Computed values

crystal & space group & case & observed & theory & remark & result \\
\hline
wurtzite CdSe & P63mc & - & volume 28.05 Å³/atom (diffraction) & r2SCAN meta-GGA & - & V/N 28.9 A^3/atom \\
BaMgBiBr & R-3m & - & - & r2SCAN+SOC & - & ΔH_f -1.45 eV/atom \\
Li₃YSc₂S₃Te₃ & P31m & (10-10) biaxial strain, ε = -1.6% & - & GLLB-SC & - & calculated direct band gap 2.711 eV \\
Y₆C₃Se₂S & C2/m & (001) biaxial strain, ε = +1% & - & r2SCAN+D3(BJ)-ATM & - & calculated direct band gap 0.478 eV \\
IrPtSn₄ & P4/mmm & (001)-plane biaxial strain: +1.6%, cell clamped out of plane & - & GGA-PBEsol & - & ΔE vs. the undeformed cell 8.864 meV atom⁻¹; average in-plane stress (tensile positive) 3.964 GPa \\
NiCuIn & Amm2 & - & - & HSE06 hybrid DFT & - & V/N 16.3 A^3/atom \\
tellurium trioxide & Pnna & - & - & PET-OMAD-S (machine-learned potential) & - & structural energy difference relative to the R-3c form 2.93 meV atom⁻¹ \\
Ga3AlAs2Sb2 & R3m & -1% uniaxial strain along [1-100] & - & MACE-MPA-0 (machine-learned potential) & without LO-TO splitting & highest optical phonon frequency at Γ 336 cm^-1 \\
Mo₂RhCo & Pmmm & +1.2% strain applied along the [001] axis & - & r2SCAN meta-GGA & - & cell length a 2.684 Å; unit-cell edge length b 3.772 Å; cell parameter along the c axis 5.420 Å; calculated density 10.71 g/cm³; ⟨d_NN⟩ 2.624 Å; minimum first-shell distance around Co 2.650 Å \\
YbRu₂Si₂ & I4/mmm & - & - & GGA-PBEsol & - & V/N 16.2 A^3/atom \\
MgCdGe2P4 & I-4 & - & - & PET-OMAD-S (machine-learned potential) & - & ΔH_f -0.20 eV/atom \\
Nb₂CSb MAX phase & - & - & - & r2SCAN meta-GGA & without LO-TO splitting & highest optical phonon frequency at Γ 585 cm^-1 \\
NbAg₄ & I4/m & - & - & HSE06 hybrid DFT & - & wavenumber of the lowest-lying optical phonon at the Brillouin zone centre (negative if imaginary) 112.1 cm^-1 \\
GeSi5N8 & F-43m & at 4 GPa & - & evGW0@r2SCAN & - & calculated direct band gap 5.249 eV \\
Hf3ZrSe8 & P-3m1 & at 2 GPa & - & r2SCAN+rVV10 & without LO-TO splitting & highest optical phonon frequency at Γ 274 cm^-1 \\
L12 TiNi₃ & - & - & - & HSE06 hybrid DFT & - & DOS within ~0.2 eV of E_F 0.257 states/eV per atom; average Fermi velocity 2.931 10⁵ m/s; arithmetic mean of the Voigt and Reuss shear moduli 100.6 GPa; aggregate Young's modulus Y (VRH) 260.5 GPa; single-crystal elastic constant C11 308.1 GPa; single-crystal elastic constant C12 163.8 GPa \\